DFT results

1. cubic SiP$_2$: optB86b-vdW cell length a 5.736 angstrom [observed: a = 5.705 Å (pyrite)]
2. Nd4InSbS9 in P4_32_12, structure relaxed at the r²SCAN level: PBEsol-1/2 (remark: 4f levels left out) calculated minimum direct energy gap 3.33 eV
3. Na7Co2O6 in C2/c: HSEsol spin moment per Co atom 2.74 μB, spin moment per O atom 0.32 μB
4. CaMg2Bi2 in P-3m1: hybrid DFT (HSE06) cell length a 4.754 angstrom, lattice parameter c 7.697 angstrom [observed: a = 4.733, c = 7.678 Å (CaAl2Si2 type, trigonal, 300 K, neutron powder diffraction)]
5. monoclinic KClO$_3$ in P2$_1$/m, No. 11: PBE+D3 cell length a 4.679 angstrom, b 5.623 angstrom, lattice parameter c 7.042 angstrom, interaxial angle β 108.70 ° [observed: a = 4.657, b = 5.591, c = 7.099 Å (single crystal, single-crystal X-ray diffraction, on the paper's own axes)]
6. beta-AlK$_3$F$_6$: r2SCAN+rVV10 cell length a 13.164 angstrom, lattice parameter c 8.518 angstrom
7. RhSn2 in I4/mcm: r2SCAN0 formation energy from the elements -0.50 eV per atom
8. Pd2HfIn in Fm-3m: DFT (r2SCAN) mean atomic volume 17.5 Å^3/atom
9. Ba4Ru3O10 in Cmce: optB86b-vdW cell length a 5.749 angstrom, b 13.257 angstrom, lattice parameter c 13.043 angstrom [observed: a = 5.767, b = 13.245, c = 13.064 Å (10 K, neutron powder diffraction, on the paper's own axes)]
10. A15 Mo3Si in Pm-3n: vdW-DF-cx cell length a 4.873 angstrom [observed: a = 4.9 Å (A15)]
11. CdSmCsSe$_3$ in Cmcm, No. 63: BLYP cell length a 4.462 angstrom, b 16.835 angstrom, lattice parameter c 11.642 angstrom [observed: a = 4.3, b = 15.779, c = 11.201 Å (153 K, diffraction, on the paper's own axes)]
12. zinc-blende GaP in F-43m: MS2 longitudinal velocity of sound 6.27 km/s, transverse sound velocity 3.72 km/s, Θ$_D$ 446 K [observed: longitudinal speed of sound = 6.32 km/s (298 K), transverse speed of sound = 3.75 km/s, Debye temperature = 456 K (zincblende)]